{"formula": "monoclinic Ta7Se12", "sg": "C2/m", "case": "nanosheet, 1-layer slab", "xc": "DFT (r2SCAN)", "remark": "doubtful: it includes the strain energy of another functional's geometry", "enthalpy of formation [eV atom⁻¹]": -0.88}
{"formula": "tetragonal LaCuCoP2", "sg": "I-4m2", "xc": "MACE-MPA-0 (machine-learned potential)", "remark": "doubtful: it relaxed to a cell whose proportions differ from the given one's by over 8%", "Hill-averaged shear modulus GH [GPa]": 41.23, "Hill Young's modulus EH [GPa]": 109.0, "C11 [GPa]": 212.2, "C12 [GPa]": 67.45, "C13 [GPa]": 86.39, "C33 [GPa]": 93.37}
{"formula": "tetragonal GeP", "case": "neutral Ge-site vacancy, 32-atom supercell", "xc": "DFT (r2SCAN)", "DOS near EF (about ±0.4 eV) [states/eV per atom]": 0.245}
{"formula": "AcLaTl2Te4", "sg": "P2/m", "xc": "hybrid DFT (HSE06)", "enthalpy of formation [eV atom⁻¹]": -1.33}
{"formula": "kesterite Cu2ZnSnS4", "case": "Si incorporated on the Sn sublattice, 12.5% Si doping", "xc": "hybrid DFT (HSE06)", "length of lattice vector a [Å]": 5.437, "unit-cell edge length c [Å]": 10.82, "⟨d⟩ from the doped site to its 4 NNs [Å]": 2.161, "per-atom volume change ΔV/V0 [%]": -1.125}
{"formula": "cubic MnNi2O4", "sg": "Fd-3m", "xc": "DFT (PBEsol)", "remark": "doubtful", "volume [A^3/atom]": 9.2}
{"formula": "orthorhombic CaLa2Ni2", "sg": "Cmmm", "case": "(100) surface plane, d_slab = 4.1 Å", "xc": "DFT (PBEsol)", "DOS near EF (about ±0.2 eV) [states/eV per atom]": 0.890}
{"formula": "tungstenite (WS2)", "sg": "P6_3/mmc", "xc": "DFT (LDA)", "calculated largest eigenvalue gap in the neighborhood of the Fermi level [eV]": 0.931, "calculated HOMO-LUMO gap [eV]": 0.931, "measured": "band gap 1.35 eV (2H)"}
{"formula": "Heusler ScCu2Al", "case": "(110) surface plane, d_slab = 8.7 Å", "xc": "LDA (VWN)", "remark": "doubtful: it includes the strain energy of another functional's geometry", "surface energy γ [J/m2]": 1.79}
{"formula": "cubic NiSi2", "sg": "Fm-3m", "case": "Rh incorporated on the Si sublattice, 1 in every 32 substituted", "xc": "DFT (r2SCAN)", "DOS near EF (about ±0.4 eV) [states/eV per atom]": 0.232}
{"formula": "tetragonal TiPd7", "sg": "I4/mmm", "xc": "hybrid DFT (HSE06)", "DOS near EF (about ±0.2 eV) [states/eV per atom]": 0.494}
{"formula": "cubic CaSiO3 perovskite", "sg": "Pm-3m", "xc": "B1WC", "calculated largest eigenvalue gap in the neighborhood of the Fermi level [eV]": 5.643, "calculated HOMO-LUMO gap [eV]": 5.643}